Simulation summary

According to r²SCAN+rVV10, AlN [P-6m2, #187] has a volume of 11.8 Å³/atom. When AlN (P63mc) is measured, the volume is 10.43 Å³/atom (diffraction).
According to PBEsol+D3(BJ), Ga6As2PSb3 [P31m] (remark: doubtful: it includes the strain energy of another functional's geometry) has an energy of mixing from Ga2AsSb and Ga2PSb in the P3m1 structure of -1.727 meV/atom.
According to DFT (PBEsol), the (110) surface of CsYHgSe3 [Cmcm] (4.1 Å film) has an electron affinity of 3.11 eV.
According to BLYP, the (101) surface of RuNi [P4/mmm] (6.4 Å film) (remark: doubtful: it includes the strain energy of another functional's geometry) has a surface energy of 1.58 J/m2.
According to PBE+D3(BJ), Mo3ReS8 [No. 25] has a bulk modulus of 57 GPa.
At the DFT-LDA level, a sheet of AsSbSeTe2 [R3m] (1 layer) (remark: doubtful: it includes the strain energy of another functional's geometry) shows an energy of formation of -0.06 eV/atom.
According to PBE+D3(BJ), 4Hb-Se<sub>2</sub>Ta has a density of states within about 0.4 eV of the Fermi level of 0.532 states/eV per atom.
According to DFT (PBE), N-phase NaNbO<sub>3</sub> has a volume of 12.5 Å³/atom. In the lab, NaNbO3 (R3c) shows a volume of 11.93 Å³/atom (84 K, diffraction).
According to DFT-LDA, a freestanding sheet of Bi2SSeTe [R3m] (layer count 1) (remark: doubtful) has an electron affinity of 4.75 eV.
According to DFT-LDA, a rock-salt ClLi(110) slab (9.0 Å thick) has an electron affinity of 1.79 eV.
At the PW91 level, an AlGaS<sub>3</sub>(010) slab [C2/m, #12] (7.2 Å thick) shows a theoretical smallest direct gap of 1.089 eV.
At the PET-MAD-S 1.6 (machine-learned potential) level, B<sub>4</sub>C<sub>4</sub>LaY [P4/m, #83] shows a transverse speed of sound in a polycrystal of 4.420 km/s and an elastic Debye temperature of 656.3 K.